Compound; Space group; System; Functional; Remark; Result; experiment
ThOsIrSi2; P4/nmm; -; DFT (r2SCAN); -; net moment 0.00 μB per atom; -
Cs2ScInBr6; P-6m2; -; r2SCAN+rVV10; -; energy of formation -1.75 eV per atom; -
ZnWMoO4; Ima2; -; r2SCAN+U; -; "density 8.15 g/cm³; energy above competing phases 105 meV/atom"; -
NaAuTe; P6_3/mmc; -; HSEsol; -; volume 25.9 Å³ per atom; volume = 25.54 Å³/atom (diffraction)
FeTaV2O8; P1; -; r2SCAN+U; -; volume 10.5 Å³ per atom; -
Mn6Fe3Se10; C222; -; DFT (r2SCAN); -; volume 24.6 Å³ per atom; -
hexagonal LiBH4; P63mc; -; DD-RSH-CAM; -; calculated excess of the least direct gap over the band gap by DD-RSH-CAM 0.40 eV; -
CaFe2Ni3; P6/mmm; -; DFT (r2SCAN); -; "density 6.41 g/cm³; energy above competing phases 28 meV/atom; cohesive energy 4.30 eV/atom; states at Fermi level 0.36 per eV per atom"; -
BaBeSiO4; P6_3; start: r²SCAN; GW (G₀W₀@r2SCAN); -; calculated band gap 7.47 eV; -
Li5V2Mo3O10; C2/m; -; r2SCAN+U+rVV10; -; "density 5.08 g/cm³; energy above competing phases 2 meV/atom"; -
Zn2Hf3Ta2O13; P1; no spin; hybrid DFT (HSE06); -; volume 11.1 Å³ per atom; -
KNi2S2; I4/mmm; -; DFT (r2SCAN); the magnetic order is undecided; net moment 0.56 μB per atom; -
potassium peroxide; Cmce; -; DFT (r2SCAN); -; volume 18.8 Å³ per atom; volume = 19.10 Å³/atom (diffraction)
full-Heusler Fe2VGa; -; double counting: fixed, kelvin: 600; PBEsol+DMFT at 600 K with a fixed double counting; -; magnetic ions' share of the states at the poorer edge of the gap by DMFT, taken as 0 if there is no gap or a wide band sets it 0.0 %; -
LaYTe3; R3m; -; rev-vdW-DF2; -; density 5.54 g/cm³; -
iridium triantimonide; Im-3; -; DFT (r2SCAN); -; net moment 0.00 μB per atom; -
PrFe2B6; Cmmm; -; DFT-PBE; -; energy of formation -0.42 eV per atom; -
Li3Co4O8; R-3m; -; r2SCAN+U; -; energy of formation -1.54 eV per atom; -
Mg4ReN5; P-1; -; DFT-PBEsol; -; energy of formation -0.71 eV per atom; -
monazite lanthanum chromate(V); -; -; hybrid DFT (HSE06); -; calculated band gap 2.30 eV; -
layered LCO; R-3m; -; r2SCAN+U; -; "density 5.10 g/cm³; energy above competing phases -58 meV/atom"; density = 5.05 g/cm³ (layered rhombohedral)
OsO2F; C2; -; r2SCAN+rVV10; -; "largest atomic moment 0.69 μB; magnetisation 0.00 T; lead of parallel spins over the best other order -64.7 meV per magnetic atom"; -
SbB2O4F; Pmn2_1; -; r2SCANh; -; energy of formation -2.29 eV per atom; -
copper disulfide; Pa-3; -; DFT-PBE; -; "shear modulus 32 GPa; Young's modulus 84 GPa"; -